Computed values

r2SCAN+D3(BJ) run on antimony selenobromide [P63mc, No. 186] finished: bulk elastic modulus = 24 GPa
MS-PBEl run on intermetallic FeRu4In5 [P4/mmm, No. 123], at 2.5 GPa finished: magnetization M = 0.27 μB/atom
PBEsol+D3(BJ) run on CuClI [P-1, No. 2], -0.75% uniaxial strain along [100] finished: N(E) within ~0.2 eV of EF = 0.593 states/eV per atom
MACE-MPA-0 (machine-learned potential) run on cobalt nickel platinum germanide Co2Ni3PtGe6 [Pm, No. 6] finished: bulk elastic modulus = 137 GPa
r2SCAN run on tantalum rhodium phosphide Ta4Rh5P5 [I-4, No. 82], at 4 GPa finished: average volume per atom = 17.0 Å^3/atom
HSE06 run on Hg3S2Se [P63mc, No. 186], +2% biaxial strain in the (0001) plane finished: average volume per atom = 27.8 Å^3/atom
PBEsol+DMFT run on nickel lithium arsenide NiLiAs [F-43m, No. 216] finished: largest persistent d-electron local moment in the paramagnet = 0.078 Bohr magnetons, maximum instantaneous local moment of a d shell = 0.991 Bohr magnetons, quasiparticle mass enhancement = 1.301
PBEsol run on Li4HF3 [Pm-3m, No. 221], +1.5% uniaxial strain along [111], other dimensions held finished: CBM effective mass = 1.23 m_0
r2SCAN run on BeMg2SSe2 [Imm2, No. 44] finished: bulk elastic modulus = 62 GPa
PBEsol run on intermetallic TaNbPd4 [Cmmm, No. 65] finished: N(E) within ~0.2 eV of EF = 0.615 states/eV per atom
rVV10 run on C6H10N4O [P-1], at 1 GPa (remark: doubtful: the cell isn't fully relaxed) finished: directionally averaged hole effective mass (harmonic mean) = 3.883 m_0
PBEsol run on intermetallic Hf3Sn2 [P4/mbm, No. 127] finished: lowest optical-branch frequency at the BZ center (negative for an imaginary mode) = 64.81 cm-1
PBEsol run on Heusler Ni2MnAl finished: magnetization M = 1.01 μB/atom
LAK run on hafnium indium nitride Hf2InN [R3m, No. 160] finished: calculated Eg = 0.00 eV
HSE06 run on SrLa2SnO6 [R3], -1% biaxial strain in the (0001) plane finished: calculated Eg = 5.16 eV
HSE06+D3 run on C4H4O2 [P-1, No. 2] finished: cell parameter a = 4.958 Å, length of lattice vector b = 6.911 Å, c-axis lattice parameter = 7.032 Å, density = 1.371 g/cc, mean NN distance = 1.127 Å, minimum first-shell distance around O = 1.012 Å; vs lab value: a = 5.067, b = 7.064, c = 7.163 Å (single crystal, 226 K, single-crystal X-ray diffraction, on the paper's own axes)
HSE06 run on LiFeBr2I2 [C2], +0.75% biaxial strain in the (001) plane finished: CBM effective mass = 7.52 m_0
MACE-MPA-0 (machine-learned potential) run on copper indium platinum oxide CuIn2PtO6 [R3, No. 146] finished: Hill-averaged shear modulus GH = 36.69 GPa, Young's modulus (Voigt–Reuss–Hill average) = 101.6 GPa, elastic stiffness constant C11 = 232.5 GPa, elastic stiffness constant C12 = 141.1 GPa, elastic stiffness constant C13 = 106.5 GPa, elastic stiffness constant C33 = 170.6 GPa
LAK run on titanium molybdenum nitride TiMoN2 [P63/mmc, No. 194] (remark: doubtful: it includes the strain energy of another functional's geometry) finished: heat of formation = -1.01 eV per atom
LDA run on In2GaAlN4 [Imm2], +2% biaxial strain in the (001) plane, other dimensions held finished: calculated Eg = 0.27 eV
HSE12s run on intermetallic Ta2Nb7 [C2/m, No. 12] finished: calculated Eg = 0.00 eV
LDA run on V2Hf2S5Se3 [Pm, No. 6] finished: N(E) within ~0.4 eV of EF = 0.533 states/eV per atom, degree of spin polarisation around EF = 61.15 %, highest spin magnetic moment among all atomic sites = 1.133 Bohr magnetons
r2SCAN run on erbium cobalt carbide ErCoC [P42/mmc, No. 131], +1.6% uniaxial strain along [100] (remark: doubtful: the cells may be in different spin or electronic states, so their differences needn't come from the stated change) finished: magnetization M = 1.34 μB/atom
HSE06 run on Ba2Sr2SnGeS8 [Pm, No. 6] finished: density = 3.821 g/cc, mean NN distance = 2.514 Å, cell parameter a = 6.950 Å, length of lattice vector b = 6.893 Å, c-axis lattice parameter = 8.557 Å, lattice angle β of the conventional cell = 107.9 deg